DFT results

1. dipotassium ditelluride [P6̄2m], under an applied pressure of 0.5 GPa: AM05 (remark: doubtful: differences from other cells or methods may come from unequal k-meshes, smearings or other settings) volume 41.0 Å³ per atom [experimental value: KTe (P-62m) at ambient pressure: volume = 43.66 Å³/atom (diffraction)]
2. SnSi₂O₆ [C222], biaxial ε_∥ = -1.2%, (001) plane: r²SCAN volume 16.0 Å³ per atom
3. La₄PtSe₃ [Cmmm], ε_[010] = -0.5%, uniaxial: PBEsol volume 27.2 Å³ per atom
4. Ti7Sn4 [R-3m]: MACE-MPA-0 (machine-learned potential) volume 18.9 Å³ per atom
5. barium orthostannate [Fddd]: r2SCAN+D3(BJ) volume 20.0 Å³ per atom [experimental value: Ba2SnO4 (I4/mmm): volume = 16.17 Å³/atom (diffraction)]
6. Hf5S6Te4 [P3m1], +0.75% biaxial strain in the (0001) plane: rev-vdW-DF2 volume 25.4 Å³ per atom
7. ZrNi6Zn [P-6m2]: PBEsol volume 11.8 Å³ per atom
8. Y₂AuPt₃ [P4mm]: SevenNet-0 (machine-learned potential) volume 19.9 Å³ per atom
9. Y₃GaO [Pm3̄m]: TM volume 20.4 Å³ per atom
10. B2 CoGa [Pm3̄m], under an applied pressure of 5 GPa: r2SCAN+SOC volume 11.2 Å³ per atom [experimental value: CoGa (Pm-3m) at ambient pressure: volume = 11.98 Å³/atom (diffraction)]
11. Ta2TiSiC4 [P3m1], +1% biaxial strain in the (10-10) plane: PBEsol volume 12.8 Å³ per atom
12. tungsten carbide [P4/nmm]: MACE-MPA-0 (machine-learned potential) volume 10.4 Å³ per atom [experimental value: WC (P-6m2): volume = 10.38 Å³/atom (diffraction)]
13. Li₄Au₃Sb [I4/mmm]: BEEF-vdW volume 16.9 Å³ per atom
14. MoAgPt [Cmmm]: r²SCAN volume 15.8 Å³ per atom
15. Bi₁₂HfO₂₀ [I23], biaxial ε_∥ = +2.4%, (001) plane: PET-OMAD-S (machine-learned potential) volume 16.6 Å³ per atom
16. GaAlPAs [Pmm2], under an applied pressure of 3 GPa: GFN1-xTB (tight binding) volume 21.3 Å³ per atom
17. Cd₂OTe [I4̄2d], biaxial ε_∥ = +0.75%, (100) plane: PET-OMAD-S (machine-learned potential) volume 23.4 Å³ per atom
18. HZO [Pc]: r²SCAN volume 11.2 Å³ per atom
19. In₃Sc₂N₅ [C2/m]: PET-OMAD-S (machine-learned potential) volume 12.0 Å³ per atom
20. CrCo₅Cu₂ [I4/mmm]: PBEsol (remark: doubtful) volume 10.6 Å³ per atom
21. Hf₂SiGeO₈ [I4̄m2]: MACE-MPA-0+D3(BJ) (machine-learned potential) volume 11.3 Å³ per atom
22. TiNbMo₂O₆ [R3]: r²SCAN volume 11.1 Å³ per atom
23. K2TaAlO6 [Fm-3m]: r2SCAN+SOC volume 11.9 Å³ per atom
24. Li3WO3H3 [R3]: HSE06 volume 10.1 Å³ per atom